r2SCAN predicts that Ca₂CuF₂O₂ (space group I4/mmm, #139) has an enthalpy of formation of -2.96 eV/atom.
r2SCAN+U gives AlLi₂O₄V (space group Imma, #74) an enthalpy of formation of -2.73 eV/atom.
r2SCAN gives CeK₂O₈P₂ (space group I4₁/amd, #141) a total magnetic moment per atom of 0.00 μB/atom.
PBE force theorem predicts that BaMn₂P₂ (space group I4/mmm, #139) (transition: Néel) has a Curie–Weiss temperature from the magnetic force theorem of -3110 K.
HSE06 gives NiVO3 (space group P-1) a calculated min. direct gap of 2.79 eV.
PBE predicts that lenaite (AgFeS₂) has an atomic volume of 20.7 Å³ per atom. Experiment gives it a volume of 20.62 Å³/atom (diffraction).
r2SCAN predicts that BaThF6 (space group Cm) has a ρ of 6.72 g/cm^3 and a cohesive energy of 6.03 eV/atom. Experimentally, BaThF6 (phase not stated) has a density of 6.7 g/cm³.
r2SCAN+rVV10 gives BaMgS₆Zr₂ (space group P3̄1m, #162) an enthalpy of formation of -1.92 eV/atom.
r2SCAN+U gives Ca2CoMnO6 (space group P21/c) an atomic volume of 10.3 Å³ per atom.
r2SCAN+rVV10 predicts that N₁₆Se₃Si₈W₄ (space group Pc, #7) has an atomic volume of 13.7 Å³ per atom.
r2SCAN predicts that Ac₃NS₃ (space group R3c, #161) has an enthalpy of formation of -2.25 eV/atom.
r2SCAN predicts that CrO₁₀RbTi₄ (space group Cm, #8) has an atomic volume of 12.8 Å³ per atom.
PBE predicts that Heusler Co₂GeMn (transition: Curie) has an energy of the spin-disordered state relative to the magnetically ordered state of 135 meV per spin, a proportion of spin magnitude preserved under magnetic disorder of 89 % and a pressure change on spin disordering of 0.9 GPa.
PBE gives S₄SiZn₂ (space group I4̄, #82) a calculated min. direct gap of 2.68 eV.
r2SCAN+U predicts that Mn3Ti3O8 (space group P2/c) has an atomic volume of 11.6 Å³ per atom.
PBE gives B₂Be₇Cu₃ (space group R3m, #160) a total magnetic moment per atom of 0.00 μB/atom.